With DFT-PBEsol, we obtain for Ru2Rh (P6_3/mmc, No. 194) an atomic volume of 13 Å³ per atom. With DFT (LDA), we obtain for Ge4Se2STe (Cmmm, No. 65) an atomic volume of 21 Å³ per atom. Calculations on Ba3Lu2O6 (I4/mmm, No. 139) with r²SCAN-L yield a calculated Eg of 2.5 eV. With DFT-HSE06, we obtain for A15 V3Si (Pm-3n) (-3% uniaxial strain along [110], other dimensions held) a calculated Eg of 0.0 eV. Experiment gives unstrained V3Si (Pm-3n) a band gap of 0 eV (a metal, no gap). With vdW-DF2, we obtain for SrAu2AgAl2 (C2/m) an atomic volume of 23 Å³ per atom. Calculations on dicobalt silicide (Fm-3m, No. 225) (-1% biaxial strain in the (001) plane) with OFR2 yield a magnetic moment per atom of 0.1 μ_B/atom. Calculations on B1 sodium fluoride with DFT (LDA) yield an incompressibility of 63 GPa. As measured, it has a bulk modulus of 49 GPa (cubic, 293 K, polycrystal average from single-crystal data). Calculations on Mn2AlGe (I4mm, No. 107) with DFT (LDA) yield a lowest zone-centre optic mode frequency (negative when imaginary) of 113.6 1/cm. With r²SCAN+D3(BJ)+SOC, we obtain for LaAg2Al2 (I4/mmm, No. 139) an atomic volume of 21 Å³ per atom. With DFT-PBEsol, we obtain for HgBe3S3Se (R3m, No. 160) (+2% uniaxial strain along [11-20]) a low-frequency dielectric constant of 11. Calculations on Ga2S5 (C2/m) with HSE06+D3(BJ) yield a calculated Eg of 2.1 eV. With DFT-r2SCAN, we obtain for orthorhombic barium indium oxide (+2.4% uniaxial strain along [100]) a lowest zone-centre optic mode frequency (negative when imaginary) of 80.01 1/cm, a mean high-frequency relative permittivity of 4.174 and an orientationally averaged refractive index in the long-wavelength limit of 2.043. Calculations on Ti4CuAl5 (P-6m2, No. 187) with DFT-HSE06 yield an atomic volume of 16 Å³ per atom. Calculations on MgLiCuZn (F-43m, No. 216) with DFT-PBEsol yield an incompressibility of 56 GPa. With DFT-PBEsol, we obtain for SrSb2SnO6 (R3) (remark: doubtful) a unit-cell parameter c of 16.24 angstrom. Calculations on ScGaAl2N4 (Cmmm, No. 65) (at 4 GPa) with DFT-r2SCAN yield a lattice thermal conductivity at 300 K, averaged over x, y and z of 16.66 W m-1 K-1 and a lattice thermal conductivity (κxx + κyy + κzz)/3 at 300 K with one isotope per element of 16.75 W m-1 K-1. With DFT-HSE06, we obtain for ZrPdGe (P6_3mc, No. 186) a calculated Eg of 0.0 eV. With DFT-PBEsol, we obtain for RbYS2 (R-3m) (at 0.5 GPa) an atomic volume of 26 Å³ per atom. As measured, RbYS2 (R-3m) at ambient pressure has a volume of 26.95 Å³/atom (302 K, diffraction). With DFT-r2SCAN, we obtain for Hf2AlN3 (Immm, No. 71) a mass density of 11.07 g cm⁻³, an average nearest-neighbor distance of 2.123 angstrom, a cell length a of 3.046 angstrom, a length of lattice vector b of 4.447 angstrom, a unit-cell parameter c of 9.437 angstrom and a mean distance d_avg of the 6 nearest atoms from the Al site of 2.112 angstrom. Calculations on Ti3Cr2Si2C7 (R3m, No. 160) (on the lattice of Ti3Mo2Si2C7) with DFT-r2SCAN yield a magnetic moment per atom of 0.3 μ_B/atom. With N12, we obtain for Sc3HfZr2P6 (C2/m, No. 12) a DOS within ~0.4 eV of EF of 0.339 states/eV per atom. With r²SCAN+D3(BJ), we obtain for Ti3Sn2S5Se5 (P3m1, No. 156) an atomic volume of 22 Å³ per atom. Calculations on PbInN (P4/nmm, No. 129) with TM yield a formation energy of 0.4 eV/atom. With rMGGAC, we obtain for FrK3Cl4 (Cmmm, No. 65) a calculated smallest valence-to-conduction band gap at the same k-point of 5.971 eV. Calculations on Sr2H3Br (P-3m1, No. 164) with DFT-PBEsol yield a hole effective mass mh* harmonically averaged over directions of 0.277 m_e, a polycrystalline shear modulus in the Voigt-Reuss-Hill approximation of 24.77 GPa, a modulus of elasticity (Hill average) of 61.32 GPa, a C11 of 79.71 GPa, a C12 of 27.42 GPa and a C13 of 18.09 GPa. With r²SCAN+D3(BJ), we obtain for PtNO2F6 (Cmmm) a length of lattice vector b of 6.884 angstrom, a unit-cell parameter c of 5.547 angstrom, a mass density of 4.635 g cm⁻³, an average nearest-neighbor distance of 1.660 angstrom, a min. F–1NN distance of 1.884 angstrom and a maximum distance from F to its first-shell neighbors of 1.902 angstrom. Calculations on KNbTe2 (P6_3/mmc, No. 194) with DFT-HSE06 yield a calculated smallest valence-to-conduction band gap at the same k-point of 1.017 eV. Calculations on ZrTiTa2Nb4Ge4 (I4mm, No. 107) with PET-OMAD-S (machine-learned potential) yield a formation energy of -0.5 eV/atom. With r²SCAN-L, we obtain for Sn3S2Se4 (P3m1, No. 156) (-0.5% uniaxial strain along [0001]) a calculated smallest valence-to-conduction band gap at the same k-point of 1.210 eV. With DFT (LDA), we obtain for cadmium monoxide (Pnma, No. 62) (on the lattice of HgO) a maximum phonon frequency at Γ (simulation cell) of 617.5 1/cm. With vdW-DF3-opt2, we obtain for cesium hexafluoroiodate(V) (R-3, No. 148) (-1% biaxial strain in the (10-10) plane) an atomic volume of 18 Å³ per atom. With PET-MAD-S 1.6 (machine-learned potential), we obtain for Ta2ZrSi2C5 (P3m1, No. 156) an atomic volume of 13 Å³ per atom.